When GaAlAs2 [P3m1] (+2.4% biaxial strain in the (0001) plane) is calculated with PBE, the hole mass (harmonic mean over directions) is 0.105 m_e, the energy relative to the unstrained cell is 12.03 meV/atom and the mean in-plane stress, positive in tension is 3.321 GPa.

When a nanosheet of ordered ZnSe$_{0.5}$Te$_{0.5}$ is calculated with PBEsol, the density of states within about 0.2 eV of the Fermi level is 0.276 states/eV per atom.

We ran PET-MAD-S 1.6 (machine-learned potential) on Al$_6$N$_5$Sb [P3m1] (remark: without LO-TO splitting) and found that its highest zone-center phonon is 827 cm-1.

When sulvanite-type Cu$_3$Se$_4$Ta [P$\bar{4}$3m] (uniaxially strained by -1.5% along [111]) is calculated with PET-OMat-S (machine-learned potential), the volume is 23 Å³/atom.

When MgO$_4$Y$_2$ [I4/mmm] is calculated with r2SCAN, the volume is 12 Å³/atom.

We ran r²SCAN+rVV10 on N$_2$VW [Imm2] (uniaxially strained by +2.4% along [001]) and found that its calculated band gap is 0.0 eV.

We ran LDA on CuRh [P$\bar{6}$m2] and found that its magnetic moment is 0.1 μB/atom.

When Ga$_3$In$_2$Sc$_3$ [P$\bar{6}$m2] is calculated with LDA, the lattice constant a is 6.309 Å, the lattice constant c is 4.580 Å, the density is 6.035 g/cm³ and the mean distance to the nearest neighbour is 2.869 Å.

When RbPb2PBr2 [P-6m2] (-1% biaxial strain in the (0001) plane) is calculated with PBEsol, the calculated band gap is 0.2 eV.

When InN$_3$Sc$_2$ [I4/mmm] (biaxially strained by -1.5% in the (001) plane) is calculated with PET-MAD-S 1.6 (machine-learned potential), the volume is 12 Å³/atom.

When AlC$_3$Hf$_2$W$_2$ [P$\bar{3}$m1] is calculated with SevenNet-l3i5 (machine-learned potential), the formation energy is -0.3 eV/atom.

We ran WC on CuRhAl [Pmmm] (on the lattice of RuRhAl) and found that its calculated band gap is 0.0 eV.

When BiGa$_2$P [R3m] is calculated with r2SCAN, the density of states within about 0.2 eV of the Fermi level is 0.138 states/eV per atom.

Measurements on unstrained CuSe (P63/mmc) find a volume of 19.31 Å³/atom (diffraction). We ran PBE on klockmannite CuSe (biaxially strained by -1.5% in the (0001) plane) and found that its volume is 20 Å³/atom.

When Na5Ni9As7 [P-6] is calculated with PBE, the lattice constant a is 9.664 Å and the lattice constant c is 3.971 Å.

In experiments on BaFe2S4 (I4/m), a = 7.678, c = 5.292 Å (β). When barium monoferrite (BaFe$_2$S$_4$) is calculated with r2SCAN, the lattice constant a is 7.740 Å, the lattice constant c is 5.341 Å, the density is 3.915 g/cm³, the mean distance to the nearest neighbour is 2.373 Å, the shortest distance from Ba to its first shell of neighbours is 3.309 Å and the longest distance from Ba to its first shell of neighbours is 4.094 Å.

We ran rigid-ion Morse (force field) on Ba$_2$O$_6$SnTi [P4/mmm] ((110)-plane biaxial strain: +1%, cell clamped out of plane) and found that its energy relative to the unstrained cell is 3.133 meV/atom and its mean in-plane stress, positive in tension is 3.643 GPa.

When unstrained CSi (cubic, F-43m) is measured, the smallest direct gap is 6.0 eV (300 K). We ran PBE0@PBE on 2H-CSi [P6$_3$mc] (biaxially strained by -1% in the (0001) plane) and found that its calculated smallest direct gap is 5.840 eV.

When AgLiNb$_2$O$_6$ [R3] is calculated with PBE, the lattice constant a is 5.351 Å, the lattice constant c is 15.43 Å, the density is 5.166 g/cm³ and the mean distance to the nearest neighbour is 1.975 Å.

Measurements on unstrained BO3V (R-3c) find a saturation moment per atom of 0.362 μB (single crystal, static magnetisation). We ran LDA on BO$_3$V [R$\bar{3}$c] (in the AlBO$_3$ lattice) and found that its magnetic moment is 0.4 μB/atom.

When AuRb [Pm$\bar{3}$m] (in the CsAu lattice) is calculated with r²SCAN+rVV10, the calculated smallest direct gap is 2.124 eV.

When a nanosheet of MoTe$_2$ (biaxial in-plane strain ε = +2.4%) is calculated with PBE, the electron affinity is 4.1 eV.

We ran PBEsol on CNTaV [P31m] (uniaxially strained by -1.5% along [11$\bar{2}$0]) and found that its density of states within about 0.4 eV of the Fermi level is 0.599 states/eV per atom, its energy relative to the unstrained cell is 3.585 meV/atom and its uniaxial stress, positive in tension is -7.537 GPa.

When ordered Zr$_{0.25}$Ti$_{0.75}$Si$_{0.75}$Ge$_{0.25}$ [Pm] (biaxially strained by +1.2% in the (001) plane) is calculated with r2SCAN, the longest distance from Ti to its first shell of neighbours is 2.923 Å and the strain normal to the (001) plane is -1.039 %.

We ran PBE on ordered Hg$_{0.125}$Zn$_{0.875}$Se$_{0.125}$Te$_{0.875}$ [Pm] (uniaxially strained by +2% along [001], zero transverse strain) and found that its calculated smallest direct gap is 0.328 eV.

When ordered Sn$_{0.5}$Si$_{0.5}$SSe [C2] is calculated with CHGNet 0.3.0 (machine-learned potential), the volume is 28 Å³/atom.

We ran PBE on CGe$_3$ [C2/m] (biaxially strained by -2% in the (010) plane) and found that its volume is 17 Å³/atom.

In experiments on AgBr (Fm-3m), the volume is 24.07 Å³/atom (diffraction). When B1 AgBr is calculated with PBE+D3(BJ), the volume is 24 Å³/atom.

We ran r2SCAN on Sr5V5Si6 [Cm] and found that its calculated band gap is 0.0 eV.

We ran PBEsol on Ag$_5$Ge$_2$ [R$\bar{3}$m] ((10$\bar{1}$0)-plane biaxial strain: +1%, cell clamped out of plane) and found that its calculated band gap is 0.0 eV.

We ran PET-OMat-S (machine-learned potential) on FeCoTe2 [Imm2, No. 44] (-1.2% biaxial strain in the (001) plane) and found that its volume is 18 Å³/atom.

When unstrained Bi2Pt (Pa-3) is measured, the volume is 25.08 Å³/atom (diffraction). We ran PBE+D3(BJ) on Bi$_2$Pt [I4/mmm] (biaxially strained by +1% in the (001) plane) and found that its volume is 24 Å³/atom.